Calculated properties

Calculations on BaCdNa2P2 (Pmc21) with HSE06 yield a calculated band gap of 0.9 eV.

Calculations on Au2CdEu2 (Immm) with r2SCAN yield a calculated band gap of 0.0 eV.

Calculations on sodium scandium tetrafluoride (NaScF4) (I41/a) with HSE06 yield a calculated band gap of 8.7 eV.

With vdW-DF-cx, we obtain for Br2HLu (R3m) a calculated band gap of 3.5 eV.

Calculations on sodium metaborate (NaBO2) (I-42d) with DD-r2SCANH yield a calculated band gap of 10.5 eV.

Calculations on KTaN2 (P212121) with HSE06 yield a calculated band gap of 3.5 eV. In the lab, KTaN2 (Pbca) shows a band gap of 2.5 eV (powder, diffuse reflectance).

Calculations on thallium nitrite (TlNO2) (Amm2) with HSE06 yield a calculated band gap of 2.2 eV.

With HSE06, we obtain for Rb2Lu3AsS4 (R-3m) a calculated band gap of 1.4 eV.

Calculations on HfTiN2Cl2 (P21/m) with DD-r2SCANH with spin-orbit coupling yield a calculated band gap of 2.6 eV.

Calculations on FeCoPt (I4mm) with PBE yield a calculated band gap of 0.0 eV.

With PBE, we obtain for ThCuSn (I41md) a calculated band gap of 0.0 eV.

Calculations on IrLuOSe2 (P-3m1) with HSE06 yield a calculated band gap of 1.5 eV.

Calculations on PtSeS (Pnma) with HSE06 yield a calculated band gap of 1.0 eV.

With r2SCAN, we obtain for Ge2Pt3Sr (P6/mmm) a calculated band gap of 0.0 eV.

Calculations on Sr2CrOsO6 (P21/m) with r2SCAN+U yield a calculated band gap of 0.8 eV.

Calculations on MgInF3 (Pm-3m) with HSE06 yield a calculated band gap of 3.8 eV.

Calculations on Cl2O2Ta (Cmmm) with HSE06 yield a calculated band gap of 2.0 eV.

With r2SCAN, we obtain for CuGd2Ge2Ni (Pmc21) a calculated band gap of 0.0 eV.

With PBE, we obtain for Na4BCO3 (P-31m) a calculated band gap of 2.0 eV.

With HSE06, we obtain for Na2Se3 (Cmc21) a calculated band gap of 1.3 eV.

Calculations on IrMgO3 (R-3) with HSE06 yield a calculated band gap of 0.8 eV.

Calculations on Br4F2Rb2Ta (C2/m) with HSE06 yield a calculated band gap of 2.5 eV.

With DD-r2SCANH with spin-orbit coupling, we obtain for LuInGa2O6 (P-3m1) a calculated band gap of 4.7 eV.

With HSE06, we obtain for CaHfLu2O6 (Pmn21) a calculated band gap of 4.8 eV.

With r2SCAN+D4, we obtain for F2Hg5O4 (P-1) (NM calculation) a calculated band gap of 1.6 eV.

With r2SCANh, we obtain for Cs2GeIF5 (P2) a calculated band gap of 3.9 eV.

Calculations on Ag3F2 (C2/m) with HSE06 yield a calculated band gap of 2.8 eV.

Calculations on Cs2TeO3 (P321) with HSE06 yield a calculated band gap of 4.8 eV.

Calculations on H6I8N2P4 (P1) with r2SCAN+D4 yield a calculated band gap of 1.4 eV.

With HSE06, we obtain for AuBr7Te (P-1) a calculated band gap of 1.8 eV.

Calculations on Ca2Rh2PdSi (C2/m) with r2SCAN yield a calculated band gap of 0.0 eV.

Calculations on F2Hg4O (Cc) with r2SCAN+rVV10 yield a calculated band gap of 1.5 eV.